DFT results

Q: What does MACE-MPA-0 (machine-learned potential) give for RhPt4Al5 (space group P4/m) (remark: doubtful: it relaxed to a cell whose proportions differ from the given one's by over 8%)?
A: The cell volume per atom is 14.4 Å^3/atom.

Task: estimate the DFT-r2SCAN result for Mn3N (space group P-6m2).
Answer: cell volume per atom 9.0 Å^3/atom

Task: estimate the DFT-r2SCAN result for PdAl (space group Pnma, No. 62).
Answer: cell volume per atom 15.3 Å^3/atom

Task: estimate the DFT-PBEsol result for tetragonal BaO2 (space group I4/mmm).
Answer: cell volume per atom 16.0 Å^3/atom
In the lab, BaO2 (I4/mmm) shows a volume of 16.52 Å³/atom (diffraction).

Task: estimate the PET-OMat-S (machine-learned potential) result for La4Ag3Cu (space group P4/mmm, No. 123).
Answer: cell volume per atom 27.2 Å^3/atom

Task: estimate the DFT-r2SCAN result for Ba2ZnNAs (space group P2_1/m, No. 11).
Answer: cell volume per atom 26.2 Å^3/atom

Q: What does DFT-r2SCAN give for BaMnWO6 (space group P312, No. 149)?
A: The cell volume per atom is 14.4 Å^3/atom.

Q: What does DFT-r2SCAN give for PdSi2 (space group Pnnm, No. 58)?
A: The cell volume per atom is 15.8 Å^3/atom.

Task: estimate the DFT-PBEsol result for Co3AgCu2 (space group P3m1, No. 156).
Answer: cell volume per atom 11.9 Å^3/atom

Q: What does PET-OMat-S (machine-learned potential) give for In5Cl3I2 (space group C2/m, No. 12)?
A: The cell volume per atom is 38.0 Å^3/atom.

Task: estimate the DFT-PBEsol result for WCo4Rh4 (space group Cm).
Answer: cell volume per atom 12.4 Å^3/atom

Task: estimate the SevenNet-0 (machine-learned potential) result for La4AlInO (space group I4mm, No. 107).
Answer: cell volume per atom 29.9 Å^3/atom

Q: What does PET-OMat-S (machine-learned potential) give for Ca2Pd2In3 (space group C2/m)?
A: The cell volume per atom is 23.6 Å^3/atom.

Task: estimate the DFT-r2SCAN result for MnIr2Ni6 (space group P-1, No. 2) (remark: not the ground state).
Answer: cell volume per atom 11.8 Å^3/atom

Q: What does vdW-DF-cx give for IrPdNi2Si2 (space group P4mm, No. 99)?
A: The cell volume per atom is 12.5 Å^3/atom.

Q: What does DFT-r2SCAN give for Pd5Ni4 (space group Immm, No. 71)?
A: The cell volume per atom is 13.3 Å^3/atom.

Task: estimate the MACE-MPA-0 (machine-learned potential) result for Sc4RuCo (space group I422, No. 97).
Answer: cell volume per atom 18.9 Å^3/atom

Task: estimate the PET-OMat-S (machine-learned potential) result for Ag3In (space group P63/mmc).
Answer: cell volume per atom 19.0 Å^3/atom
In the lab, Ag3In (Pm-3m) shows a volume of 17.79 Å³/atom (diffraction).

Task: estimate the PET-OMat-S (machine-learned potential) result for FeSbTe (space group P2_1/c, No. 14).
Answer: cell volume per atom 20.5 Å^3/atom

Task: estimate the SG4 result for BeCd3SeTe3 (space group Cm, No. 8).
Answer: cell volume per atom 29.2 Å^3/atom

Q: What does EAM (force field) give for Pd2Ag7 (space group P-31m, No. 162)?
A: The cell volume per atom is 16.5 Å^3/atom.

Q: What does r²SCAN+SOC give for BaCaZn (space group I4mm, No. 107)?
A: The cell volume per atom is 36.3 Å^3/atom.

Q: What does PET-MAD-S 1.6 (machine-learned potential) give for Mo4AlGeC2 (space group Amm2)?
A: The cell volume per atom is 13.4 Å^3/atom.

Q: What does MACE-MPA-0 (machine-learned potential) give for BaSr3Sb2O (space group I4mm, No. 107)?
A: The cell volume per atom is 32.1 Å^3/atom.

Task: estimate the DFT-r2SCAN result for LaTa2SiGeC (space group P4mm).
Answer: cell volume per atom 17.9 Å^3/atom

Q: What does DFT-r2SCAN give for CaZr4Zn5 (space group P4/mmm, No. 123)?
A: The cell volume per atom is 19.3 Å^3/atom.

Task: estimate the PET-OMAD-S+D3(BJ) (machine-learned potential) result for Bi3SbSe2Te4 (space group Pm).
Answer: cell volume per atom 29.4 Å^3/atom

Task: estimate the PET-OMat-S (machine-learned potential) result for Zr4Co (space group Ibam, No. 72).
Answer: cell volume per atom 20.7 Å^3/atom

Q: What does PET-MAD-S 1.6 (machine-learned potential) give for SnGe2 (space group I4_1/amd, No. 141)?
A: The cell volume per atom is 27.0 Å^3/atom.

Task: estimate the DFT (LDA) result for Nb3MoCo3 (space group P6mm, No. 183).
Answer: cell volume per atom 13.6 Å^3/atom

Q: What does DFT-r2SCAN give for Rb4IBr3F4 (space group Amm2, No. 38)?
A: The cell volume per atom is 27.6 Å^3/atom.

Task: estimate the PET-OMat-S (machine-learned potential) result for VGa3 (space group I4/mmm).
Answer: cell volume per atom 14.9 Å^3/atom